Simulation summary

compound; symmetry; system; functional; remark; result; experimental value
PbMg2SeTe2; Imm2; -1% uniaxial strain along [010]; BLYP+D3; -; theoretical band gap 1.58 eV; -
Ge5Si3; R3m; +0.75% uniaxial strain along [0001]; DFT (PBEsol); -; mean electron effective mass 0.27 m_e; -
IrCo3; P-6m2; -; MACE-MPA-0 (machine-learned potential); -; volume 12.1 Å³/atom; -
Au3Ag3Sn2; P-6m2; -; DFT (PBEsol); -; volume 18.4 Å³/atom; -
Hf3Ru3As2P; P-6; -; DFT (PBEsol); -; density of states within about 0.2 eV of the Fermi level 0.559 states/eV per atom; -
Mg2ZnO3; P-3m1; -; RPBE; -; formation energy -2.06 eV/atom; -
CdSn5O6; Cm; -; rVV10; -; hole mass (harmonic mean over directions) 1.102 m_e; -
MoIrSe4; P2/m; -; DFT-LDA; -; net magnetic moment 0.20 μB/atom; -
AuAsPF; P3m1; -; PBEsol+D3(BJ); -; "density of states within about 0.2 eV of the Fermi level 0.599 states/eV per atom; mean Fermi velocity 3.693 10⁵ m/s"; -
ZB indium(III) phosphide; -; +1% biaxial strain in the (001) plane; PBEsol+D3(BJ); without LO-TO splitting; highest zone-center phonon frequency 308 cm-1; unstrained InP (zinc blende (B3), F-43m): highest zone-centre phonon = 306.9 cm⁻¹ (confocal micro-Raman)
TaNbAsP; Pc; +0.8% biaxial strain in the (010) plane; MACE-MPA-0 (machine-learned potential); -; volume 16.7 Å³/atom; -
titanium monosilicide; Pm-3m; at 1.5 GPa; DFT (PBEsol); -; theoretical band gap 0.00 eV; TiSi (Pnma) at ambient pressure: band gap = 0 eV (metallic, no gap)
GeSi5C6; P3m1; at 2 GPa; DFT (PBE); doubtful: the differences between the cells may be largely numerical noise or rounding; mean electron effective mass 0.44 m_e; -
TiSiC2; R3m; -; SCAN; doubtful: it includes the strain energy of another functional's geometry; formation energy -0.21 eV/atom; -
EuAgBi; P6_3/mmc; +1% biaxial strain in the (0001) plane; DFT (PBEsol); -; strain normal to the (0001) plane -1.394 %; -
ScGe2SbS5; -; free-standing 2D crystal, +1% biaxial strain in its plane; RPBE; doubtful; electron affinity 5.47 eV; -
Li2VSe2; P-4m2; spins ferromagnetic; LAK; -; "density of states within about 0.4 eV of the Fermi level 0.260 states/eV per atom; spin polarisation near the Fermi level 97.78 %; largest spin moment on one atom 2.585 μB"; -
V7CrAs2P4; Cmcm; -; DFT (PBE); -; formation energy -0.67 eV/atom; -
Ti2MoN3; Immm; at 12 GPa; MACE-MPA-0 (machine-learned potential); -; volume 9.3 Å³/atom; -
BePb3S3Se; R3m; -; RPBE; -; theoretical band gap 0.64 eV; -
Ga3In2P5; R3m; -; HSE03; -; theoretical smallest direct gap 1.324 eV; Ga0.6In0.4P (alloy, F-43m): band gap = 1.85 eV (approximate, 30-35 nm film made by In ion implantation into GaP(111) and annealing)
GeSi3O8; Immm; -; DFT-LDA; -; mean electron effective mass 0.46 m_e; -
AlBSb2; -; free-standing 2D crystal; HSE06@PBE; -; theoretical band gap 1.32 eV; -
Mg3Zn2S5; I4/mmm; -; DFT (PBEsol); -; mean electron effective mass 0.60 m_e; -
zinc germanium nitride; P2_1/c; -; PET-OMat-S (machine-learned potential); -; energy relative to the Ima2 structure -353.2 meV/atom; -
TlSbPBr; R3m; -0.8% biaxial strain in the (0001) plane; DFT (PBE); -; theoretical band gap 0.00 eV; -
In3Al4P3As4; R3m; +1.6% biaxial strain in the (0001) plane; DFT (PBE); -; theoretical band gap 0.84 eV; -
Zr2SSe3; P3m1; -; PBE+D3(BJ); -; "density 5.271 g/cm³; mean distance to the nearest neighbour 2.642 Å; lattice constant a 3.711 Å; lattice constant c 11.92 Å; mean distance from the Zr site to its 6 nearest neighbours 2.654 Å"; -
RuPd2NiGe4; Pm; -; optB86b-vdW; doubtful: it includes the strain energy of another functional's geometry; formation energy -0.35 eV/atom; -
AlGaP2; P3m1; -; MACE-MPA-0 (machine-learned potential); -; bulk modulus 87 GPa; -
WMo; Cmme; -; DFT (r2SCAN); without LO-TO splitting; highest zone-center phonon frequency 255 cm-1; -
GeSi3C3Sn; P3m1; at 9 GPa; DFT (PBEsol); -; theoretical band gap 0.00 eV; -